Computed values

Compound  Symmetry  System  observed  Method  Remark  Calculated bandgap [eV]
Ni2GeSi  P4/nmm  +3% biaxial strain in the (001) plane  -  hybrid DFT (HSE06)  -  0.0
triclinic C14H12N2S4  P-1, #2  external pressure of 8 GPa  -  SCAN+rVV10  doubtful: the cell isn't fully relaxed  0.6
B20 RuGe  P2_13, #198  -  band gap = 0.15 eV (B20 cubic, ceramic, electrical resistivity)  hybrid DFT (HSE06)  -  0.6
orthorhombic cobalt monoboride  Pnma, #62  +1.5% biaxial (100) strain at constant perpendicular cell length  unstrained CoB (Pnma): band gap = 0 eV (a metal, no gap)  DFT (LDA)  -  0.0
trigonal Ba2AlGaSn2H2  P3m1, #156  -  -  PBE0  -  1.6
triclinic Mg2Cd2ZnS5  P1, #1  P1 ordered phase, 50% dissimilar pairs  -  sX-LDA  -  2.6
monoclinic CH8AsN3O4  P2_1/c, #14  -  -  r2SCAN+D3(BJ)  -  4.6
tetragonal YFeB  P4/nmm, #129  +3% biaxial strain parallel to (001)  -  MS1  -  0.0